Computed values

[r²SCAN] Nb2HfCN2 (#139): average DOS within approximately ±0.2 eV of the Fermi level = 0.393 states/eV per atom, isotropically averaged Drude plasma energy = 7.381 eV, Drude ħω_p (ab-plane component) = 8.372 eV, Drude plasma energy ħω_p along the c axis = 4.822 eV, product of resistivity and electron mean free path, averaged over directions = 7.403 10⁻¹⁶ Ω m², ρ0λ within the basal plane = 6.002 10⁻¹⁶ Ω m²
[revTPSS] TcSi (P213): average DOS within approximately ±0.2 eV of the Fermi level = 0.711 states/eV per atom
[GGA-PBE] face-centered cubic Pd, applied [110]–[001] shear of +3.38%: average DOS within approximately ±0.2 eV of the Fermi level = 2.068 states/eV per atom, ⟨vF⟩ = 2.982 10⁵ m/s, isotropically averaged Drude plasma energy = 7.500 eV, product of resistivity and electron mean free path, averaged over directions = 4.114 10⁻¹⁶ Ω m² [measured: unstrained Pd (Fm-3m): plasma energy 5.67 eV (from infrared Drude fit, optical)]
[PBEsol+SOC] fcc Ag, +1.5% equibiaxial strain in (001): average DOS within approximately ±0.2 eV of the Fermi level = 0.268 states/eV per atom, ⟨vF⟩ = 14.08 10⁵ m/s
[r²SCAN+D3(BJ)-ATM] Mo3NbN4 (#123), at the lattice parameters of Ti3NbN4: average DOS within approximately ±0.2 eV of the Fermi level = 0.622 states/eV per atom
[r²SCAN] NaCl-type HfC: average DOS within approximately ±0.2 eV of the Fermi level = 0.120 states/eV per atom, isotropically averaged Drude plasma energy = 3.672 eV, product of resistivity and electron mean free path, averaged over directions = 27.96 10⁻¹⁶ Ω m²
[LDA] beta′-AgCd, uniaxially strained by +2.4% along [111], zero transverse strain: average DOS within approximately ±0.2 eV of the Fermi level = 0.255 states/eV per atom, ⟨vF⟩ = 15.45 10⁵ m/s, isotropically averaged Drude plasma energy = 9.396 eV, Drude ħω_p (ab-plane component) = 9.368 eV, Drude plasma energy ħω_p along the c axis = 9.452 eV, product of resistivity and electron mean free path, averaged over directions = 8.775 10⁻¹⁶ Ω m²
[GGA-PBEsol] C15 CaPt2 (#227): average DOS within approximately ±0.2 eV of the Fermi level = 0.709 states/eV per atom, isotropically averaged Drude plasma energy = 4.813 eV, product of resistivity and electron mean free path, averaged over directions = 10.81 10⁻¹⁶ Ω m²
[PW91] SrZn2Sb2 (#164) (remark: doubtful): average DOS within approximately ±0.2 eV of the Fermi level = 0.038 states/eV per atom
[LDA] SrIr2 (#227): average DOS within approximately ±0.2 eV of the Fermi level = 0.981 states/eV per atom
[SCAN] alpha-Al: average DOS within approximately ±0.2 eV of the Fermi level = 0.370 states/eV per atom, ⟨vF⟩ = 15.25 10⁵ m/s
[GGA-PBEsol] CsCl-type YTl: average DOS within approximately ±0.2 eV of the Fermi level = 0.713 states/eV per atom, ⟨vF⟩ = 3.745 10⁵ m/s, Hill shear modulus = 19.72 GPa, Hill-averaged Young's modulus = 53.44 GPa, elastic constant C11 = 71.47 GPa, elastic constant C12 = 56.17 GPa
[r²SCAN] Ti3MoAl2N2 (#156): average DOS within approximately ±0.2 eV of the Fermi level = 0.402 states/eV per atom
[WC] SrAl2Ga2 (P-3m1): average DOS within approximately ±0.2 eV of the Fermi level = 0.491 states/eV per atom
[GGA-PBEsol] α-Sn (Fd-3m), +2% uniaxial strain along [111]: average DOS within approximately ±0.2 eV of the Fermi level = 0.080 states/eV per atom, E_strain = 2.410 meV/atom, uniaxial stress σ (positive in tension) = 1.185 GPa
[GGA-PBEsol] W2AlN (#194): average DOS within approximately ±0.2 eV of the Fermi level = 0.502 states/eV per atom
[LDA] O3-NaTiO2 (R-3m): average DOS within approximately ±0.2 eV of the Fermi level = 0.464 states/eV per atom, ⟨vF⟩ = 3.356 10⁵ m/s
[GGA-PBE] rock-salt ZrC: average DOS within approximately ±0.2 eV of the Fermi level = 0.151 states/eV per atom, ⟨vF⟩ = 5.639 10⁵ m/s, isotropically averaged Drude plasma energy = 3.196 eV, product of resistivity and electron mean free path, averaged over directions = 30.95 10⁻¹⁶ Ω m²
[GGA-PBEsol] TaHfC2 (R-3m): average DOS within approximately ±0.2 eV of the Fermi level = 0.276 states/eV per atom, ⟨vF⟩ = 7.480 10⁵ m/s, Hill shear modulus = 221.3 GPa, Hill-averaged Young's modulus = 533.2 GPa, elastic constant C11 = 585.5 GPa, elastic constant C12 = 142.3 GPa [measured: TaHfC2 (alloy, Fm-3m): Young's modulus 559.3 GPa]
[r²SCAN] YOs2Si2 (#139): average DOS within approximately ±0.2 eV of the Fermi level = 0.537 states/eV per atom, isotropically averaged Drude plasma energy = 4.766 eV, Drude ħω_p (ab-plane component) = 4.356 eV, Drude plasma energy ħω_p along the c axis = 5.496 eV, product of resistivity and electron mean free path, averaged over directions = 12.08 10⁻¹⁶ Ω m², ρ0λ within the basal plane = 14.15 10⁻¹⁶ Ω m²
[GGA-PBEsol] δ-AuSn (P63/mmc), +0.8% biaxial strain in the (11-20) plane: average DOS within approximately ±0.2 eV of the Fermi level = 0.332 states/eV per atom, ⟨vF⟩ = 11.38 10⁵ m/s, isotropically averaged Drude plasma energy = 7.302 eV, product of resistivity and electron mean free path, averaged over directions = 11.13 10⁻¹⁶ Ω m², E_strain = 0.953 meV/atom, mean in-plane stress (negative in compression) = 0.798 GPa
[GGA-PBEsol] Ca2N (#166), -0.75% equibiaxial strain in (0001): average DOS within approximately ±0.2 eV of the Fermi level = 0.293 states/eV per atom, ⟨vF⟩ = 4.660 10⁵ m/s, isotropically averaged Drude plasma energy = 2.716 eV, Drude ħω_p (ab-plane component) = 3.256 eV, Drude plasma energy ħω_p along the c axis = 0.969 eV, product of resistivity and electron mean free path, averaged over directions = 31.29 10⁻¹⁶ Ω m² [measured: unstrained Ca2N (R-3m): plasma energy 2.78 eV (Drude-Lorentz fit to reflectivity)]
[SCAN] NbCu (P63/mmc) (remark: doubtful): average DOS within approximately ±0.2 eV of the Fermi level = 0.471 states/eV per atom, ⟨vF⟩ = 2.945 10⁵ m/s
[GGA-PBE] CaZn2Sb2 (#164), under 1.5 GPa: average DOS within approximately ±0.2 eV of the Fermi level = 0.038 states/eV per atom
[GGA-PBEsol] AlB2-type TiB2 (P6/mmm), +2% biaxial strain in the (0001) plane, other dimensions held: average DOS within approximately ±0.2 eV of the Fermi level = 0.130 states/eV per atom, isotropically averaged Drude plasma energy = 3.279 eV, Drude ħω_p (ab-plane component) = 3.305 eV, Drude plasma energy ħω_p along the c axis = 3.228 eV, product of resistivity and electron mean free path, averaged over directions = 26.45 10⁻¹⁶ Ω m², ρ0λ within the basal plane = 26.12 10⁻¹⁶ Ω m²
[GGA-PBEsol] WC-type NbN, +1% equibiaxial strain in (11-20): average DOS within approximately ±0.2 eV of the Fermi level = 0.111 states/eV per atom, isotropically averaged Drude plasma energy = 1.600 eV, product of resistivity and electron mean free path, averaged over directions = 62.17 10⁻¹⁶ Ω m², E_strain = 4.879 meV/atom, mean in-plane stress (negative in compression) = 7.230 GPa [measured: NbN (Fm-3m): plasma energy 7.17 eV (film, 295 K, Drude-Lorentz fit to published optical spectra)]
[GGA-PBEsol] ordered W0.5Mo0.5 (#11), at the lattice parameters of TiMo: average DOS within approximately ±0.2 eV of the Fermi level = 0.531 states/eV per atom, ⟨vF⟩ = 7.266 10⁵ m/s, isotropically averaged Drude plasma energy = 7.992 eV, product of resistivity and electron mean free path, averaged over directions = 7.131 10⁻¹⁶ Ω m²
[GGA-PBEsol] CoGa3 (P4/mmm): average DOS within approximately ±0.2 eV of the Fermi level = 0.503 states/eV per atom, ⟨vF⟩ = 6.016 10⁵ m/s, elastic constant C11 = 175.3 GPa, elastic constant C12 = 61.23 GPa, elastic constant C13 = 53.72 GPa, elastic constant C33 = 143.1 GPa
[GGA-PBEsol] fluorite-type PtGa2: average DOS within approximately ±0.2 eV of the Fermi level = 0.378 states/eV per atom, ⟨vF⟩ = 10.62 10⁵ m/s, isotropically averaged Drude plasma energy = 8.244 eV, product of resistivity and electron mean free path, averaged over directions = 8.107 10⁻¹⁶ Ω m²
[GGA-PBE] RuCu2 (#139): average DOS within approximately ±0.2 eV of the Fermi level = 0.808 states/eV per atom, ⟨vF⟩ = 4.193 10⁵ m/s
[GGA-PBEsol] ScC2 (#191), at the lattice parameters of ScB2: average DOS within approximately ±0.2 eV of the Fermi level = 0.515 states/eV per atom, ⟨vF⟩ = 5.775 10⁵ m/s, isotropically averaged Drude plasma energy = 7.640 eV, Drude ħω_p (ab-plane component) = 8.436 eV, Drude plasma energy ħω_p along the c axis = 5.725 eV, product of resistivity and electron mean free path, averaged over directions = 5.723 10⁻¹⁶ Ω m²
[r²SCAN] Ti2AlC MAX phase (P63/mmc), +1.5% biaxial strain in the (0001) plane: average DOS within approximately ±0.2 eV of the Fermi level = 0.328 states/eV per atom, E_strain = 6.802 meV/atom, mean in-plane stress (negative in compression) = 5.144 GPa